DFT results

* W6Mg12O29N (space group Cm): DFT-HSE06 calculated largest energy gap near the Fermi level 3.060 eV, calculated ε(lowest unoccupied) − ε(highest occupied) 3.060 eV, max. atomic spin moment m_s 0.653 μ_B
* GaInP2 (space group R3m), neutral V_P (site 7 of 8), 48-atom supercell: DFT-HSE06 calculated largest energy gap near the Fermi level 0.364 eV, calculated ε(lowest unoccupied) − ε(highest occupied) 0.000 eV [measured: GaInP2 (phase not stated): band gap = 1.83 eV (p-type)]
* HInO2 (space group P2_13), Tl_In, 1 out of 8: DFT-PBEsol calculated largest energy gap near the Fermi level 1.311 eV, calculated ε(lowest unoccupied) − ε(highest occupied) 1.311 eV [measured: undoped HInO2 (phase not stated): band gap = 3.7 eV]
* YNaO2 (space group C2/c), neutral V_O (6-fold site), 32-atom supercell: DFT-PBEsol calculated largest energy gap near the Fermi level 2.684 eV, calculated ε(lowest unoccupied) − ε(highest occupied) 0.983 eV
* ZnTe: DFT-HSE06 calculated largest energy gap near the Fermi level 2.224 eV, calculated ε(lowest unoccupied) − ε(highest occupied) 2.224 eV [measured: band gap = 2.26 eV (cubic, 300 K)]
* SnMg2GeN4 (space group Pmn2_1): DFT-PBEsol calculated largest energy gap near the Fermi level 1.433 eV, calculated ε(lowest unoccupied) − ε(highest occupied) 1.433 eV
* ZrSrAs2O8 (space group C2/m), Ge_As, 1 out of 6: DFT-PBEsol calculated largest energy gap near the Fermi level 3.425 eV, calculated ε(lowest unoccupied) − ε(highest occupied) 0.287 eV
* Ba3GeO5 (space group P-43m), Na_Ba, 1 out of 12: DFT-HSE06 calculated largest energy gap near the Fermi level 3.766 eV, calculated ε(lowest unoccupied) − ε(highest occupied) 0.000 eV, M_tot per cell 1 μ_B, max. atomic spin moment m_s 0.292 μ_B
* TiZr2Hf2Se10 (space group P3m1), neutral Zr_Hf (site 1 of 2), 45-atom supercell: r²SCAN+D3(BJ) calculated largest energy gap near the Fermi level 0.302 eV, calculated ε(lowest unoccupied) − ε(highest occupied) 0.302 eV
* Cd5ZnSe6 (space group P3m1), neutral Se vacancy (site 6 of 6), 36-atom cell: DFT-HSE06 calculated largest energy gap near the Fermi level 1.457 eV, calculated ε(lowest unoccupied) − ε(highest occupied) 1.457 eV
* wolframite-type NiMoO4 (space group P2/c), Ca substituting for Mo, 12.5% Ca: B1WC (remark: not the ground state) calculated largest energy gap near the Fermi level 1.539 eV, calculated ε(lowest unoccupied) − ε(highest occupied) 1.539 eV, M_tot per cell 12 μ_B, max. atomic spin moment m_s 1.638 μ_B [measured: undoped NiMoO4 (P2/c): band gap = 1.7 eV (polycrystal, 295 K, optical reflectance edge)]
* wurtz-stannite CdCu2SiS4, Bi_Cu, x_Bi = 12.5%: HSE03 calculated largest energy gap near the Fermi level 1.285 eV, calculated ε(lowest unoccupied) − ε(highest occupied) 1.285 eV [measured: undoped CdCu2SiS4 (wurtz-stannite, Pmn21): band gap = 2.45 eV (300 K, indirect)]
* zircon VScO4, Se_O, 1 out of 24: DD-r²SCANH calculated largest energy gap near the Fermi level 3.587 eV, calculated ε(lowest unoccupied) − ε(highest occupied) 3.587 eV [measured: undoped VScO4 (I41/amd): optical gap = 3.49 eV (77 K, lowest band of the luminescence excitation spectrum)]
* Sc2ZnO4 (space group Fd-3m), Ga substituting for Zn, 1 in 4: DFT-HSE06 calculated largest energy gap near the Fermi level 4.411 eV, calculated ε(lowest unoccupied) − ε(highest occupied) 0.000 eV
* Na2SO3 (space group P-3), neutral O_i, 36-atom supercell: HLE16 calculated largest energy gap near the Fermi level 6.032 eV, calculated ε(lowest unoccupied) − ε(highest occupied) 6.032 eV
* Al3InN3P (space group Pm), Sb_P, 1 out of 4: DFT-r2SCAN calculated largest energy gap near the Fermi level 0.731 eV
* CuIn2Se3Cl (space group P1): RS-DDH calculated largest energy gap near the Fermi level 1.749 eV, calculated ε(lowest unoccupied) − ε(highest occupied) 1.749 eV
* Hg2Cd5Se7 (space group P1), neutral Hg_Se (site 5 of 7), 28-atom supercell: SCAN0 (remark: doubtful) calculated largest energy gap near the Fermi level 0.954 eV
* K2NaIrCl6 (space group I4/m), I substituting for Cl (2-fold site), 1 in 18: ωB97X calculated largest energy gap near the Fermi level 8.456 eV, calculated ε(lowest unoccupied) − ε(highest occupied) 8.456 eV
* Bi2KCs5 (space group P-6m2): DFT-HSE06 calculated largest energy gap near the Fermi level 0.234 eV, calculated ε(lowest unoccupied) − ε(highest occupied) 0.234 eV
* hexagonal CdLiBO3: rev-vdW-DF2 calculated largest energy gap near the Fermi level 2.213 eV, calculated ε(lowest unoccupied) − ε(highest occupied) 2.213 eV
* ScYO3 (space group Imma): DFT-HSE06 calculated largest energy gap near the Fermi level 5.232 eV, calculated ε(lowest unoccupied) − ε(highest occupied) 5.232 eV [measured: ScYO3 (phase not stated): band gap = 5.8 eV (film, co-sputtered on Ge)]
* LiLuNiGe (space group F-43m), Mg substituting for Li, 1 in 8: DFT-HSE06 (remark: doubtful) calculated largest energy gap near the Fermi level 0.382 eV, M_tot per cell 0.000 μ_B, max. atomic spin moment m_s 0.000 μ_B
* SnGe2Te3 (space group P3m1), neutral O_i, 24-atom supercell: DFT-HSE06 calculated largest energy gap near the Fermi level 0.329 eV, calculated ε(lowest unoccupied) − ε(highest occupied) 0.155 eV